Q: What does PET-OMAD-S (machine-learned potential) give for MgCdIn4Se8 (space group F-43m)?
A: The lowest optical phonon at the zone centre (negative if imaginary) is 36.81 cm⁻¹.

Q: What does GGA-PBE give for V$_{3}$S$_{2}$ (space group R32)?
A: The resistivity times mean free path, ρλ (in the basal plane) is 20.41 10⁻¹⁶ Ω m², the resistivity times mean free path, ρλ (along c) is 8.619 10⁻¹⁶ Ω m², the Poisson's ratio (Hill average) is 0.383, the longitudinal speed of sound in a polycrystal is 6.309 km/s, the transverse speed of sound in a polycrystal is 2.747 km/s and the elastic Debye temperature is 379.9 K.

Task: estimate the GGA-PBEsol result for chalcopyrite silver indium sulfide (-1% biaxial strain in the (110) plane).
Answer: energy relative to the unstrained cell 1.297 meV/atom and mean in-plane stress, positive in tension -0.870 GPa

Q: What does GGA-PBE give for YInAlN3 (space group I4mm)?
A: The hole mass (harmonic mean over directions) is 0.307 m_e.

Task: estimate the GGA-PBEsol result for GaAlNP (space group Pmm2) (remark: doubtful).
Answer: density of states within about 0.2 eV of the Fermi level 0.041 states/eV per atom

Q: What does HSE give for indium monotelluride (space group P6$_{3}$/mmc) (-3.6% biaxial strain in the (0001) plane)?
A: The calculated smallest direct gap is 1.546 eV.
When InTe (P63/mmc) is measured, the band gap is 2.1 eV (film, 1 layer, scanning tunnelling spectroscopy).

Task: estimate the GGA-PBE result for LiMn$_{2}$N$_{2}$F$_{2}$ (space group Cm) (+1% biaxial strain in the (001) plane) (remark: not the ground state).
Answer: longest distance from N to its first shell of neighbours 2.133 Å and strain normal to the (001) plane -0.645 %

Task: estimate the PET-MAD-S 1.6 (machine-learned potential) result for cubic potassium niobate (-1.2% uniaxial strain along [111]).
Answer: lowest optical phonon at the zone centre (negative if imaginary) -202.0 cm⁻¹

Task: estimate the SevenNet-0 (machine-learned potential) result for Si$_{5}$CGe$_{4}$ (space group R3m).
Answer: volume 19.4 Å³/atom

Q: What does PBE+D3 give for ordered CdS$_{0.5}$Se$_{0.5}$ (space group R3m) (+1.5% biaxial strain in the (0001) plane, other dimensions held)?
A: The mean electron mass is 0.07 m_e.

Task: estimate the GGA-PBEsol result for Hf5Nb3C8 (space group P4/mmm) (+0.75% biaxial strain in the (100) plane).
Answer: lattice constant c 18.32 Å, density 11.09 g/cm³, mean distance to the nearest neighbour 2.254 Å, shortest distance from Nb to its first shell of neighbours 2.222 Å, longest distance from Nb to its first shell of neighbours 2.277 Å and strain normal to the (100) plane -0.404 %

Q: What does GGA-PBE give for SnGe3 (space group P-3m1) (+4.5% biaxial strain in the (0001) plane, other dimensions held)?
A: The energy relative to the unstrained cell is 38.81 meV/atom and the mean in-plane stress, positive in tension is 4.615 GPa.

Task: estimate the GGA-PBEsol result for In$_{2}$PbP$_{2}$ (space group Cmcm) (remark: doubtful).
Answer: density of states within about 0.2 eV of the Fermi level 0.302 states/eV per atom

Task: estimate the PBEsol+U result for MgHgZnTe$_{3}$ (space group Imm2) (-2% uniaxial strain along [010]).
Answer: hole mass (harmonic mean over directions) 0.177 m_e

Task: estimate the TPSS result for Nb$_{2}$W$_{2}$Mo (space group Cm) (+3% biaxial strain in the (001) plane, other dimensions held).
Answer: density of states within about 0.2 eV of the Fermi level 0.548 states/eV per atom

Task: estimate the SevenNet-l3i5 (machine-learned potential) result for FeKBr₄ (space group P4/mmm).
Answer: highest zone-centre vibration of the computed cell 240.1 cm⁻¹

Q: What does GGA-PBE give for BaCaCd$_{4}$Sb$_{4}$ (space group P2/m) (+4.5% uniaxial strain along [010])?
A: The calculated band gap is 0.00 eV.

Task: estimate the GGA-PBE result for hexagonal InGaO$_{3}$ (space group P6$_{3}$/mmc) (+2% biaxial strain in the (0001) plane).
Answer: hole mass (harmonic mean over directions) 1.511 m_e

Q: What does vdW-DF-cx give for Co$_{3}$NiB$_{2}$ (space group Fmm2) (+1.5% uniaxial strain along [010], other dimensions held)?
A: The density of states within about 0.2 eV of the Fermi level is 1.221 states/eV per atom, the spin polarisation near the Fermi level is -50.35 % and the largest spin moment on one atom is 0.807 μB.

Q: What does HSE06@PBE give for ordered Si$_{0.5}$Ge$_{2.5}$N$_{4}$ (space group Pm)?
A: The calculated band gap is 4.01 eV.

Q: What does EAM (force field) give for B2 TaW?
A: The energy relative to the Cmmm order is 27.02 meV/atom.

Q: What does SevenNet-0+D3(BJ) (machine-learned potential) give for Ga$_{4}$P$_{2}$AsSb (space group Pmm2)?
A: The bulk modulus is 70 GPa.

Task: estimate the GGA-PBEsol result for rhombohedral bismuth ferrite (space group R3c) (+2.4% biaxial strain in the (0001) plane).
Answer: volume 12.4 Å³/atom
As measured, unstrained BiFeO3 (R3c) has a volume of 12.48 Å³/atom (diffraction).

Q: What does GW (G₀W₀@PBE) give for TiSn$_{2}$S$_{4}$Se$_{2}$ (space group P$\bar{3}$m1) (remark: doubtful: the step to a band edge, which was taken from another method's bands, may not hold here)?
A: The calculated smallest direct gap is 1.487 eV.

Q: What does GGA-PBEsol give for γ-cobalt orthosilicate (spins alternating (001) planes) (remark: doubtful: it includes the strain energy of another functional's geometry)?
A: The energy relative to the ferromagnetic start is 182.7 meV per Co atom.

Q: What does HSE give for ordered Ge$_{0.5}$Si$_{0.5}$O$_{2}$ (space group F$\bar{4}$3m)?
A: The calculated band gap is 5.98 eV.

Q: What does HSE03 give for BaTiTe2H2 (space group Pmm2) (+2.25% biaxial strain in the (100) plane, other dimensions held)?
A: The calculated band gap is 0.43 eV.

Task: estimate the vdW-DF-cx result for Zr$_{3}$CN$_{2}$ (space group C2/m) (C2/m order with 44% unlike pairs).
Answer: density of states within about 0.4 eV of the Fermi level 0.282 states/eV per atom

Q: What does r²SCAN give for V$_{2}$MnCo (space group P4/mmm) (remark: doubtful: it includes the strain energy of another functional's geometry)?
A: The energy of formation is -0.14 eV/atom.

Q: What does GGA-PBE give for InGaPAs (space group Pmm2) (remark: without LO-TO splitting)?
A: The top optical phonon is 306 cm-1.

Q: What does GGA-PBEsol give for Ga$_{5}$AlN$_{6}$ (space group P3m1) (+2.4% biaxial strain in the (0001) plane)?
A: The calculated band gap is 1.89 eV.

Task: estimate the GFN1-xTB (tight binding) result for ordered Hf$_{0.25}$Ti$_{0.75}$O$_{2}$ (space group P2/m).
Answer: mean electron mass 1.43 m_e